DFT results

Compound & Space group & System & Theory & Remark & Result & measured \\
\hline
cubic tantalum & Fm-3m, no. 225 & - & GGA-PBEsol & - & D_calc 16.52 g/cc; ⟨dNN⟩ 2.952 Å; lattice constant a 4.174 Å; average of the 12 shortest interatomic distances from the Ta site 2.952 Å & Ta (cubic, Im-3m): density = 16.6 g/cm³ \\
orthorhombic Co3Pt3Al2 & Fmmm, no. 69 & - & GGA-PBEsol & - & D_calc 13.07 g/cc; ⟨dNN⟩ 2.589 Å; lattice constant a 7.167 Å; cell length b 7.478 Å; c lattice constant 7.738 Å; average of the 12 shortest interatomic distances from the Pt site 2.639 Å & - \\
NiV2 & Fm-3m & - & GGA-PBEsol & - & D_calc 6.367 g/cc; ⟨dNN⟩ 2.387 Å; lattice constant a 5.512 Å; average of the 4 shortest interatomic distances from the V site 2.387 Å & - \\
cubic V4GaTe8 & F-43m, no. 216 & - & r²SCAN & - & D_calc 6.195 g/cc; ⟨dNN⟩ 2.662 Å; lattice constant a 11.15 Å; average distance from the Te site to its first coordination shell 2.756 Å & - \\
H3AlSe3 & P212121 & - & GGA-PBE & - & D_calc 3.653 g/cc; ⟨dNN⟩ 1.663 Å; lattice constant a 6.979 Å; cell length b 6.982 Å; c lattice constant 9.959 Å; average distance from the Se site to its first coordination shell 1.510 Å & - \\
rhombohedral RhCo3 & R-3m, no. 166 & - & GGA-PBEsol & - & D_calc 10.16 g/cc; ⟨dNN⟩ 2.464 Å; lattice constant a 2.547 Å; average of the 12 shortest interatomic distances from the Rh site 2.566 Å & - \\
orthorhombic Pb3HfSn2O9 & Cmmm, no. 65 & - & r²SCAN & - & D_calc 9.527 g/cc; ⟨dNN⟩ 2.188 Å; lattice constant a 5.781 Å; cell length b 17.36 Å; c lattice constant 4.105 Å; average of the 6 shortest interatomic distances from the Sn site 2.044 Å & - \\
trigonal Zr2InS3 & P-3m1, no. 164 & - & GGA-PBE & - & D_calc 4.916 g/cc; ⟨dNN⟩ 2.728 Å; lattice constant a 3.679 Å; average distance from the S site to its first coordination shell 2.592 Å & - \\
trigonal ZrSnO4 & P-3m1, no. 164 & - & PBE+D3(BJ) & - & D_calc 5.488 g/cc; ⟨dNN⟩ 2.111 Å; lattice constant a 3.234 Å; c lattice constant 9.151 Å; average of the 6 shortest interatomic distances from the Sn site 2.116 Å & - \\
SrCaH4 & Cmc21 & at 2 GPa & GGA-PBE & - & D_calc 2.665 g/cc; ⟨dNN⟩ 2.222 Å; average of the 6 shortest interatomic distances from the Ca site 2.261 Å & - \\
Pb3Zr2HfO9 & Amm2 & - & GGA-PBE & - & D_calc 8.396 g/cc; ⟨dNN⟩ 2.115 Å; lattice constant a 4.159 Å; cell length b 5.907 Å; c lattice constant 18.14 Å; average of the 6 shortest interatomic distances from the Hf site 2.104 Å & - \\
tetragonal Sn2CdZnO4 & P4/mmm, no. 123 & - & GGA-PBEsol & - & D_calc 7.184 g/cc; ⟨dNN⟩ 2.380 Å; lattice constant a 4.824 Å; c lattice constant 4.760 Å; average of the 6 shortest interatomic distances from the Sn site 2.401 Å & - \\
rhombohedral MoCl & R-3m, no. 166 & - & PBE+D3(BJ) & - & D_calc 6.413 g/cc; ⟨dNN⟩ 2.459 Å; lattice constant a 2.975 Å; c lattice constant 26.63 Å; average of the 3 shortest interatomic distances from the Mo site 2.459 Å & - \\
tetragonal Au2ZnSnSe4 & I-42m, no. 121 & - & GGA-PBEsol & - & D_calc 7.264 g/cc; ⟨dNN⟩ 2.512 Å & - \\
rhombohedral ZrTiN2 & R-3m, no. 166 & - & r²SCAN & - & D_calc 6.413 g/cc; ⟨dNN⟩ 2.189 Å; lattice constant a 3.133 Å; c lattice constant 15.27 Å; shortest distance between titanium and a neighbouring atom 2.165 Å & - \\
tetragonal zinc germanium arsenide & P-4m2, no. 115 & - & GGA-PBE & - & D_calc 5.091 g/cc; ⟨dNN⟩ 2.467 Å; lattice constant a 4.044 Å; c lattice constant 5.743 Å; shortest distance between zinc and a neighbouring atom 2.454 Å & ZnGeAs2 (chalcopyrite, I-42d): density = 5.32 g/cm³ \\
zinc-blende LiF & F-43m & - & r²SCAN & - & D_calc 2.195 g/cc; ⟨dNN⟩ 1.854 Å; lattice constant a 4.282 Å; shortest distance between lithium and a neighbouring atom 1.854 Å & LiF (Fm-3m): density = 2.64 g/cm³ (single crystal, 295.4 K) \\
orthorhombic Fe5Mn3 & Cmmm, no. 65 & - & GGA-PBE & doubtful & D_calc 8.113 g/cc; ⟨dNN⟩ 2.438 Å; lattice constant a 5.651 Å; cell length b 8.083 Å; c lattice constant 3.979 Å; average of the 8 shortest interatomic distances from the Mn site 2.455 Å & - \\
tetragonal ZrTaCN & P4/mmm, no. 123 & - & GGA-PBEsol & - & D_calc 10.87 g/cc; ⟨dNN⟩ 2.242 Å; lattice constant a 3.170 Å; c lattice constant 4.533 Å; average of the 6 shortest interatomic distances from the Ta site 2.250 Å & - \\
orthorhombic SrBaZr2O6 & Pmm2, no. 25 & - & GGA-PBEsol & - & D_calc 5.789 g/cc; ⟨dNN⟩ 2.217 Å; lattice constant a 4.160 Å; cell length b 8.315 Å; c lattice constant 4.174 Å; average of the 4 shortest interatomic distances from the Ba site 2.916 Å & - \\
cubic Li2AgPb & F-43m, no. 216 & - & GGA-PBEsol & - & D_calc 7.505 g/cc; ⟨dNN⟩ 2.870 Å; lattice constant a 6.628 Å; average of the 8 shortest interatomic distances from the Pb site 2.870 Å & a = 6.678 Å (Li2EX series) \\
trigonal HfMo2N3 & P-3m1, no. 164 & - & GGA-PBE & - & D_calc 10.70 g/cc; ⟨dNN⟩ 2.206 Å; lattice constant a 2.924 Å; c lattice constant 17.28 Å & - \\
SnZn3Se2Te2 & Pm & - & rev-vdW-DF2 & - & D_calc 6.277 g/cc; ⟨dNN⟩ 2.694 Å; lattice constant a 4.144 Å; cell length b 4.101 Å; c lattice constant 11.34 Å; interaxial angle β in the conventional cell 90.67 degrees & - \\
orthorhombic WNbV2O8 & Cmmm, no. 65 & - & LDA & - & D_calc 6.824 g/cc; ⟨dNN⟩ 1.923 Å; lattice constant a 6.583 Å; cell length b 6.706 Å; c lattice constant 5.586 Å; average of the 6 shortest interatomic distances from the Nb site 2.023 Å & - \\
cubic ScRu3C & Pm-3m, no. 221 & - & GGA-PBE & - & D_calc 8.848 g/cc; ⟨dNN⟩ 2.205 Å; lattice constant a 4.074 Å; average of the 12 shortest interatomic distances from the Sc site 2.880 Å & a = 4.031 Å (filled Cu3Au type, slightly carbon-deficient ScRu3C1-x, in equilibrium with Ru and C) \\
GeSiO4 & P-6m2 & - & GGA-PBEsol & - & D_calc 2.358 g/cc; ⟨dNN⟩ 1.647 Å & - \\
orthorhombic KScTi2O6 & Amm2, no. 38 & - & GGA-PBE & - & D_calc 3.731 g/cc; ⟨dNN⟩ 1.962 Å; lattice constant a 7.667 Å; cell length b 5.490 Å; c lattice constant 5.832 Å; average of the 12 shortest interatomic distances from the Sc site 2.697 Å & - \\
orthorhombic lead metastannate & Imma, no. 74 & - & GGA-PBEsol & - & D_calc 9.185 g/cc; ⟨dNN⟩ 2.172 Å; lattice constant a 5.754 Å; cell length b 8.070 Å; c lattice constant 5.823 Å; average of the 5 shortest interatomic distances from the Pb site 2.579 Å & PbSnO3 (phase not stated): density = 8.1 g/cm³ \\
tetragonal NaAgLu2O4 & I-4m2, no. 119 & - & GGA-PBEsol & - & D_calc 8.769 g/cc; lattice constant a 4.467 Å; c lattice constant 10.34 Å; average of the 4 shortest interatomic distances from the Ag site 2.264 Å & - \\
tetragonal germanium dioxide & I4/mmm, no. 139 & - & GGA-PBEsol & - & D_calc 2.708 g/cc; ⟨dNN⟩ 1.725 Å; lattice constant a 9.559 Å; c lattice constant 5.617 Å; average of the 4 shortest interatomic distances from the Ge site 1.727 Å & GeO2 (rutile, P42/mnm): density = 6.277 g/cm³ \\
cubic CuRuCoNi & F-43m, no. 216 & - & GGA-PBEsol & - & D_calc 10.01 g/cc; ⟨dNN⟩ 2.478 Å; lattice constant a 5.722 Å; average of the 8 shortest interatomic distances from the Cu site 2.478 Å & - \\
rhombohedral RuFe3Pb4 & R3, no. 146 & - & GGA-PBEsol & - & D_calc 12.12 g/cc; ⟨dNN⟩ 2.635 Å; lattice constant a 7.370 Å; c lattice constant 9.592 Å; average of the 13 shortest interatomic distances from the Pb site 3.073 Å & - \\